| Crystal | Space group | System | observed | Functional | Result |
|---|---|---|---|---|---|
| BiInMn$_2$O$_6$ | R3 | - | - | PBE+U | ΔH$_f$ -1.86 eV atom⁻¹ |
| NaLuS$_2$ (sodium lutetium sulfide) | R$\bar{3}$m | - | - | TASK | calculated minimum vertical band gap 4.556 eV |
| β-H$_2$NiO$_2$ | - | (0001) plane strained biaxially by +0.75% | - | LDA+U | total magnetic moment per atom 0.40 Bohr magnetons per atom |
| K4NaCl5 | Immm | at 4 GPa | - | GGA-PBE | calculated density 2.280 g/cc; nearest-neighbor distance averaged over all atoms 2.913 Å; minimum nearest-neighbour distance for Na 2.781 Å |
| MnCoP | Pnma | -0.5% biaxial strain in the (100) plane | unstrained MnCoP (Pnma): volume = 11.68 Å³/atom (diffraction) | GGA-PBEsol | cell volume per atom 10.8 Å³/atom |
| Pb3CdS4 | R-3m | +1% biaxial strain in the (0001) plane | - | DFT-LDA | m$_e$* 0.15 m₀ |
| Pb2SO5 | C2/m | +2% biaxial strain in the (001) plane | - | r²SCAN | calculated bandgap energy 3.51 eV |
| GeSi2 | I-4m2 | -1% uniaxial strain along [001] | - | GGA-PBE | unit-cell edge length a 3.940 Å; lattice constant c 16.46 Å; calculated density 3.347 g/cc; nearest-neighbor distance averaged over all atoms 2.394 Å; shortest bond length from Si to its first coordination sphere 2.377 Å; largest Si–ligand distance in the first coordination shell 2.415 Å |